r²SCAN+rVV10 predicts that ordered NbW0.5Mo0.5S4 in Pmm2, no. 25 (+3% biaxial strain in the (010) plane) has a distance from Mo to its farthest first-shell neighbor of 2.466 Å and a (010) out-of-plane strain of -1.704 %.

DFT (LDA) gives Sb6C5O5 in Cm, no. 8 a calculated direct band gap of 0.448 eV.

DFT-PBEsol predicts that 211 MAX phase vanadium aluminum carbide has a ΔHf of -0.58 eV per atom. Experimentally, it has a formation enthalpy of -188 kJ/mol (give or take 0.037, at 298 K, from a reaction's equilibrium temperature).

WC gives ordered Mg0.5Zn0.5O in P4/mmm, no. 123 (+1.5% biaxial strain in the (001) plane, other dimensions held) a ΔE vs. the undeformed cell of 3.960 meV per atom and an average in-plane stress (tensile positive) of 5.279 GPa.

WC gives MnCoP in P-62m, no. 189 a net spin moment of 1.00 Bohr magnetons per atom. As measured, MnCoP (Pnma) has a saturation moment per atom of 1.01 μB (powder, magnetization).

PBEsol+D3(BJ) predicts that lithium metathiogermanate (Li2GeS3) in Cc, no. 9 (remark: doubtful) has a harmonic average of the effective mass of holes over crystal directions of 0.718 m0.

GFN1-xTB (tight binding) predicts that wurtzite InAs in P63mc (-2% uniaxial strain along [1-100]) has an average volume per atom of 27.9 Å^3/atom. When unstrained InAs (F-43m) is measured, the volume is 27.79 Å³/atom (diffraction).

PBE+D3(BJ) gives MoSeTe in R3m, no. 160 a calculated band gap Eg of 0.55 eV.